First-principles data

compound; space group; functional; remark; result; expt.
Ti2AlC MAX phase; -; r2SCAN meta-GGA; -; "longitudinal speed of sound 8.78 km/s; transverse speed of sound 5.53 km/s; Debye temperature 754 K"; longitudinal speed of sound = 8500 m/s (211 MAX phase), transverse speed of sound = 5.423 km/s (polycrystal, resonant ultrasound spectroscopy), Debye temperature = 746 K (211 MAX phase, calorimetric)
pyrochlore Sn2Ta2O7; -; HSE06 hybrid DFT; -; calculated band gap 2.35 eV; -
RTP (RbTiO(PO4)); -; BLYP; -; volume 14.8 Å³ per atom; volume = 14.00 Å³/atom (diffraction)
Nd3Ni13B2 (neodymium nickel boride); P6/mmm, hexagonal; PBE+D3; -; formation energy -0.37 eV per atom; -
Bi4GeTe7; P-3m1, trigonal; B3LYP; it relaxed far from the starting structure; calculated band gap 1.52 eV; band gap = 0.21 eV (powder, temperature dependence of resistivity in the intrinsic region)
rock-salt TiC; Fm-3m; revPBE+D3; -; "isotropic shear modulus 200 GPa; isotropic Young's modulus 481 GPa; isotropic Poisson's ratio 0.204; elastic constant C11 591 GPa; elastic constant C12 111 GPa; elastic constant C13 111 GPa"; shear modulus = 186 GPa (face centered cubic), Young's modulus = 460 GPa (sound velocity), Poisson's ratio = 0.19 (ceramic, 298 K, hot-pressed, pulse echo overlap), C11 = 500 GPa, C12 = 113 GPa (NaCl structure)
chalcopyrite CuInS2; I-42d, tetragonal; rVV10; -; "longitudinal speed of sound 4.61 km/s; transverse speed of sound 2.29 km/s; Debye temperature 269 K"; Debye temperature = 273 K (roquesite, extrapolated to 0 K)
L10 FePt; -; B3LYP; -; formation energy -0.46 eV per atom; formation enthalpy = -45.9 kJ/mol (give or take 0.02)